Simulation summary

GaZrCN [R3m] was studied in MACE-MPA-0 (machine-learned potential), where its atomic volume equals 11.7 Å³/atom. Measurements on AlAs (F-43m) find a volume of 22.67 Å³/atom (diffraction). Within PET-OMat-S (machine-learned potential), rocksalt aluminum arsenide is found to have an atomic volume of 18.7 Å³/atom.